SiGe (Cm); GW (G0W0 from PBE); theoretical E_gap: 0.92 eV; vs lab value: Si0.5Ge0.5 (alloy, amorphous): optical gap = 1.43 eV (film, hydrogenated a-Si,Ge:H, about 50 at.% Ge, magnetron sputtered, Tauc plot)
hexagonal Pt3In2 (P63/mmc); DFT-LDA (remark: doubtful); DOS near EF (about ±0.4 eV): 0.207 states/eV per atom
HfTiGe2O8 (I-4m2); DFT (PBE); volumetric mass density: 6.017 g cm⁻³; mean distance to the closest neighbouring atom: 1.825 Å; a-axis lattice constant: 6.616 Å; c: 6.300 Å; average distance from the Ti site to its 8 nearest neighbors: 2.150 Å
anti-La2O3-type Mg3Sb2, uniaxial strain ε = -0.8% along [0001]; DFT-LDA; cell volume per atom: 24.8 Å³ per atom; vs lab value: unstrained Mg3Sb2 (P-3m1): volume = 26.18 Å³/atom (diffraction)
trigonal In2GaP2As (P3m1); DFT-LDA; cell volume per atom: 24.2 Å³ per atom
monoclinic PtNiGe2 (P21/m), biaxially strained by +1% in the (001) plane; SCAN; cell volume per atom: 14.6 Å³ per atom
cuprite-type silver oxide, uniaxial strain ε = +1.6% along [110]; PET-OMat-S (machine-learned potential); cell volume per atom: 18.5 Å³ per atom; vs lab value: unstrained Ag2O (Pn-3m): volume = 17.98 Å³/atom (diffraction)
tetragonal Sr2BiTaO6 (I4/m); DFT-LDA; electron effective mass: 0.59 mₑ
trigonal Hg6S2Se3Te (P3m1); MACE-MPA-0 (machine-learned potential) (remark: without LO-TO splitting); highest phonon wavenumber at q = 0 (without LO–TO splitting): 227 cm^-1
Ti2Si3C5 (P3m1), +1% uniaxial strain along [0001]; DFT (PBEsol) (remark: doubtful); mean high-frequency relative permittivity: 11.86; zero-frequency electronic refractive index (directional average): 3.444
Pb3HfTi2O9 (Cmmm), at 4 GPa; r2SCAN meta-GGA; theoretical minimum direct band gap: 2.499 eV
hexagonal InBNAs (P-6m2); PBE+D3(BJ); cell volume per atom: 18.2 Å³ per atom
CuMn2S4 (Fd-3m), at 1.5 GPa; DFT (PBEsol); magnetic moment per atom: 0.71 Bohr magnetons per atom
trigonal SrMg2Sb2 (P-3m1); optB88-vdW; theoretical E_gap: 1.19 eV
TaAsCl, 2D sheet, +0.8% uniaxial strain along the shortest lattice vector; DFT (PBEsol); theoretical E_gap: 0.00 eV
orthorhombic La2FeCo17Ge8 (Fmmm); DFT (PBE); magnetic moment per atom: 0.57 Bohr magnetons per atom
cubic LaFe2 (Fd-3m), in the ferromagnetic phase; r2SCAN meta-GGA; magnetic moment per atom: 1.30 Bohr magnetons per atom
cubic LiZn (Fd-3m); DFT-LDA; ΔHf: -0.23 eV/atom
rhombohedral Lu2ScAlO6 (R-3); DFT (PBEsol); volumetric mass density: 7.683 g cm⁻³; mean distance to the closest neighbouring atom: 1.980 Å; a-axis lattice constant: 5.434 Å; c: 13.13 Å; average distance from the Lu site to its 3 nearest neighbors: 2.174 Å
SnGe7SSe7 (Pm), -0.75% uniaxial strain along [001]; optB88-vdW (remark: doubtful); electron effective mass: 0.42 mₑ
trigonal PtNiSn2 (P-3m1); DFT (PBE); C13: 81.20 GPa; C33: 220.8 GPa; C44: 66.34 GPa; Poisson's ratio (Hill): 0.326; isotropic aggregate VP: 4.105 km/s; speed of sound (shear waves, polycrystal): 2.084 km/s
gamma-TiAl (P4/mmm), -2% uniaxial strain along [100]; DFT (PBE) (remark: without LO-TO splitting); highest phonon wavenumber at q = 0 (without LO–TO splitting): 298 cm^-1
monoclinic BeZnSTe (Cm), biaxially strained by +0.8% in the (001) plane; DFT (PBEsol); hole eff. mass (directional harmonic avg.): 0.314 mₑ; E_strained − E_unstrained: 0.767 meV/atom; average in-plane stress (σxx + σyy)/2 (tensile > 0): 0.908 GPa
orthorhombic FeCoPdNi (Pmmm); vdW-DF-cx; magnetic moment per atom: 1.37 Bohr magnetons per atom; vs lab value: Fe0.25Co0.25Ni0.25Pd0.25 (alloy, Fm-3m): saturation moment per atom = 1.458 μB (50 K, isothermal magnetization curve)